DFT results

crystal, symmetry, case, experiment, functional, remark, result
Si3Sn, P3m1, at 1.5 GPa, -, BLYP, -, "near-Fermi-level density of states (DOS, window half-width ≈ 0.4 eV) 0.092 states/eV per atom"
Pd2SeTe, -, "free-standing 2D crystal, lattice parameters set to Mn2SeTe values", -, GGA-PBE, -, "near-Fermi-level density of states (DOS, window half-width ≈ 0.2 eV) 0.880 states/eV per atom"
In4PAs3, I212121, -, -, PW91, doubtful: it includes the strain energy of another functional's geometry, relative energy E_rel (reference: P-4m2 ordering) -0.953 meV atom⁻¹
cubic CsPbBr3, Pm-3m, at 2 GPa, -, HSEsol, -, calculated lowest direct bandgap 1.878 eV
CaPb5SnGeO2, Amm2, -, -, DFT-LDA, -, E_f -0.6 eV per atom
SrAu5, P6/mmm, -1.5% strain applied along the [0001] axis, -, WC, -, "near-Fermi-level density of states (DOS, window half-width ≈ 0.2 eV) 0.385 states/eV per atom"
hexagonal yttrium disilicide, -, -, -, revTPSS, -, "near-Fermi-level density of states (DOS, window half-width ≈ 0.2 eV) 0.600 states/eV per atom; ⟨v_F⟩ 6.833 10⁵ m/s"
CoCuAl, I4mm, -, -, MACE-MPA-0 (machine-learned potential), -, stiffness matrix element C44 112.7 GPa; ν_H 0.314; longitudinal sound speed in the polycrystalline material 5.813 km/s; aggregate shear-wave velocity V_S 3.028 km/s; Debye characteristic temperature from elastic data 442.9 K
gold, Fm-3m, -, volume 16.96 Å³/atom (diffraction), optB86b-vdW, -, mean atomic volume 17 Å3/atom
CdHgBr4, -, free-standing 2D crystal, -, HSE06@PBE, -, E_vac − E_CBM 4.3 eV
ZrBeSi, P63/mmc, -1% biaxial strain in the (11-20) plane, -, PET-MAD-S 1.6 (machine-learned potential), -, mean atomic volume 14 Å3/atom
NaCoAlF6, P321, -, -, PBE+U, -, maximum site-projected spin moment 2.820 Bohr magnetons
MnVBi2, P-3m1, -, -, GGA-PBE, -, mean atomic volume 23 Å3/atom
YScGaN3, P3m1, lattice parameters set to YScAlN3 values, -, GGA-PBE, -, average nearest-neighbor distance 2.235 Å; average distance from the Ga site to its 6 nearest neighbors 2.195 Å
Sr2VSnS6, P-3m1, -, -, MACE-MPA-0 (machine-learned potential), -, mean atomic volume 25 Å3/atom
Fe7Pd, Cmmm, +2% uniaxial strain along [100], -, GGA-PBE, -, "near-Fermi-level density of states (DOS, window half-width ≈ 0.2 eV) 0.939 states/eV per atom; spin polarisation near the Fermi level -0.52 %; maximum site-projected spin moment 2.697 Bohr magnetons; E_strain 1.108 meV atom⁻¹; tension-positive uniaxial stress 1.237 GPa"
Ruddlesden-Popper Ba2SnO4, I4/mmm, -3.6% biaxial strain in the (001) plane, unstrained Ba2SnO4 (I4/mmm): volume 16.17 Å³/atom (diffraction), GGA-PBE, -, mean atomic volume 16 Å3/atom
hafnium(III) nitride, P-6m2, -, -, GGA-PBE, -, "near-Fermi-level density of states (DOS, window half-width ≈ 0.2 eV) 0.791 states/eV per atom; ⟨v_F⟩ 3.340 10⁵ m/s; ΔE relative to the B1 phase 386.2 meV atom⁻¹"
Pt7NiGeSi7, Pm, +2.4% strain applied along the [010] axis, -, r2SCAN+rVV10, -, "near-Fermi-level density of states (DOS, window half-width ≈ 0.4 eV) 0.247 states/eV per atom; E_strain 3.977 meV atom⁻¹; tension-positive uniaxial stress 3.638 GPa"
NbSiO4, I-4m2, -, -, DFT-LDA, -, "near-Fermi-level density of states (DOS, window half-width ≈ 0.2 eV) 0.547 states/eV per atom"
BaCo2CN, Fmmm, (001) plane strained biaxially by -1.5%, -, GGA-PBEsol, -, mean atomic volume 16 Å3/atom
GeTiO4, P21, -, -, GGA-PBE, -, D_calc 2.376 g/cc; average nearest-neighbor distance 1.763 Å; length of lattice vector a 5.617 Å; b-axis length 9.270 Å; c 5.682 Å; β (conventional cell) 119.3 °
Mg3Zn2Cd3Se8, Pm, -, -, r2SCAN meta-GGA, -, D_calc 4.635 g/cc; average nearest-neighbor distance 2.529 Å; length of lattice vector a 7.300 Å; b-axis length 4.199 Å; c 13.71 Å; β (conventional cell) 90.04 °
Sr2LaIn, Fm-3m, -, -, GGA-PBE, -, mean atomic volume 38 Å3/atom
Si3C2Ge, P3m1, at 2 GPa, -, WC, -, "near-Fermi-level density of states (DOS, window half-width ≈ 0.2 eV) 0.258 states/eV per atom"
GdOBr, P4/nmm, -2% biaxial strain in the (001) plane, -, SevenNet-l3i5+D3(BJ) (machine-learned potential), without LO-TO splitting, ω_max(Γ) 514 1/cm
GeSb2Se4, I-4m2, -, -, r2SCAN+rVV10, doubtful: it includes the strain energy of another functional's geometry, E_f -0.2 eV per atom
SnMgO2, P4mm, -, -, optB88-vdW, -, mean atomic volume 18 Å3/atom
Hf3Nb4C3N4, Cm, +1% strain applied along the [010] axis, -, DFT-LDA, -, "near-Fermi-level density of states (DOS, window half-width ≈ 0.4 eV) 0.335 states/eV per atom"
cubic calcium titanium trioxide, Pm-3m, -, "CaTiO3 (perovskite, Pnma): band gap 3.56 eV", GW (G0W0 from PBE), -, calculated electronic band gap 3.4 eV
Al4TeSe2S, -, "free-standing 2D crystal, ΔL/L_0 = +4% along the in-plane direction orthogonal to a shortest lattice vector, other dimensions clamped", -, PBE0@PBE, -, calculated lowest direct bandgap 3.098 eV
MgSnH3, Cmcm, at 8 GPa, -, GGA-PBE, -, "near-Fermi-level density of states (DOS, window half-width ≈ 0.2 eV) 0.161 states/eV per atom"